Calculated properties

Compound; Space group; Case; lab value; Functional; Remark; Result
tetragonal GeSi₅; I-4m2; -; -; DFT (PBEsol); -; elastic Debye temperature 551.1 K
otavite (CdCO₃); R-3c; uniaxial [0001] strain of +0.75%; -; hybrid DFT (HSE06); -; computed smallest direct gap 5.634 eV
rutile GeO2; P42/mnm; +0.5% biaxial strain in the (001) plane; -; PBEsol on HSE06 bands+SOC; -; "electron mobility at 300 K (mean over directions) 385.9 cm²/(V s); electron mobility at 300 K (in the strained plane, on average) 340.1 cm²/(V s); electron mobility at 300 K (normal to the strained plane) 477.6 cm²/(V s)"
wurtzite AlP; P63mc; -; AlP (zincblende, F-43m): smallest direct gap = 3.63 eV (4 K, optical); GLLB-SC; -; computed smallest direct gap 3.922 eV
antifluorite Be₂C; -; +1.6% strain along [111], no Poisson relaxation; -; hybrid DFT (HSE06); -; computed band gap 1.90 eV
tetragonal RuRhAl₂; P4/mmm; superlattice with a 1 + 1 repeat; -; DFT (PBEsol); -; "resistivity times mean free path, ρλ (in the basal plane) 10.09 10⁻¹⁶ Ω m²; resistivity times mean free path, ρλ (along c) 11.52 10⁻¹⁶ Ω m²; Poisson's ratio (Hill average) 0.266; longitudinal speed of sound in a polycrystal 6.793 km/s; transverse speed of sound in a polycrystal 3.838 km/s; elastic Debye temperature 538.6 K"
ZrAu2In; Fm-3m; on the lattice of ZrCu2In; -; DFT (LDA); -; density of states within about 0.2 eV of the Fermi level 0.302 states/eV per atom
cubic diamond (C); -; -1% (001) biaxial strain; -; DFT (PBE); -; "energy relative to the unstrained cell 4.260 meV/atom; mean in-plane stress, positive in tension -11.91 GPa"
tetragonal NbRuN; P4/nmm; -; -; DFT (r2SCAN); -; "density of states within about 0.2 eV of the Fermi level 0.609 states/eV per atom; Drude plasma energy (mean over directions) 5.180 eV; Drude plasma energy (in the basal plane) 6.189 eV; Drude plasma energy (along c) 1.971 eV; resistivity times mean free path, ρλ (mean over directions) 9.896 10⁻¹⁶ Ω m²; resistivity times mean free path, ρλ (in the basal plane) 7.136 10⁻¹⁶ Ω m²"
CsCl-type RuSi; Pm-3m; -; -; DFT (PBEsol); -; volume 12.3 Å³/atom
trigonal TiSiC₂; P3m1; -; -; MACE-MPA-0 (machine-learned potential); -; "shear modulus (Hill average) 54.76 GPa; Young's modulus (Hill average) 147.0 GPa; elastic constant C11 284.9 GPa; elastic constant C12 125.7 GPa; elastic constant C13 134.8 GPa; elastic constant C33 143.9 GPa"
hexagonal LiBaBi; P6₃/mmc; -; -; PET-OMAD-S (machine-learned potential); -; bulk modulus 27 GPa
cubic NaSbF₆; Fm-3m; external pressure of 10 GPa; -; PBE0@PBE; -; computed band gap 9.00 eV
trigonal ScCuS₂; P3m1; uniaxial [0001] strain of +0.8%; unstrained ScCuS2 (P3m1): volume = 18.40 Å³/atom (diffraction); PET-OMat-S+D3(BJ) (machine-learned potential); -; volume 17.6 Å³/atom
C15 Laves phase BaPd₂; Fd-3m; -; -; DFT (PBEsol); without LO-TO splitting; highest zone-center phonon frequency 201 cm-1
β-SiC; -; uniaxial [110] strain of +2.4%; unstrained SiC (3C, F-43m): hole mass = 0.45 m_e; GFN1-xTB (tight binding); -; "hole mass (harmonic mean over directions) 0.733 m_e; energy relative to the unstrained cell 6.911 meV/atom; uniaxial stress, positive in tension 8.131 GPa"
tetragonal GaAl₂N₃; I4/mmm; uniaxial [100] strain of +2%; -; rev-vdW-DF2; doubtful; mean electron effective mass 0.36 m_e
Ni3S2; R32; -; -; revTPSS; -; density of states within about 0.2 eV of the Fermi level 0.386 states/eV per atom
hcp Ti; -; -; resistivity = 45.35 μΩ cm (single crystal, in the basal plane, 273 K), resistivity = 48 μΩ cm (hexagonal, single crystal, along c, 298 K), electron–phonon coupling constant = 0.38 (hcp); DFT (PBEsol); -; "lowest optical phonon at the zone centre (negative if imaginary) 127.8 cm⁻¹; resistivity from phonons at 300 K (in the basal plane) 52.70 μΩ cm; resistivity from phonons at 300 K (along c) 50.58 μΩ cm; electron-phonon coupling constant λ 0.651; electrons' mean free path at 300 K 2.528 nm"
trigonal TiAl; P-3m1; superlattice with a 2 + 2 repeat; TiAl (P4/mmm): density = 3.9 g/cm³; DFT (PBEsol); -; "density 3.781 g/cm³; mean distance to the nearest neighbour 2.773 Å; lattice constant a 2.924 Å; lattice constant c 8.877 Å; mean distance from Ti to its 12 nearest neighbours 2.855 Å; mean distance from Al to its 12 nearest neighbours 2.858 Å"
hexagonal LaGa₂; P6/mmm; -; -; DFT (PBEsol); -; "density of states within about 0.2 eV of the Fermi level 0.557 states/eV per atom; mean Fermi velocity 4.518 10⁵ m/s; Drude plasma energy (mean over directions) 3.898 eV; Drude plasma energy (in the basal plane) 4.143 eV; Drude plasma energy (along c) 3.355 eV; resistivity times mean free path, ρλ (mean over directions) 16.96 10⁻¹⁶ Ω m²"
GaP; -; -3% (111) biaxial strain; GaP (F-43m): band gap = 2.25 eV (p-type); GLLB-SC; -; computed band gap 2.04 eV
half-Heusler LiAlSi; -; -; volume = 17.38 Å³/atom (diffraction); MACE-MPA-0+D3(BJ) (machine-learned potential); -; volume 16.5 Å³/atom
CsCl-type MgAg; -; -; resistivity = 4.873 μΩ cm; DFT (r2SCAN); -; phonon-limited resistivity at 300 K 3.8 μΩ cm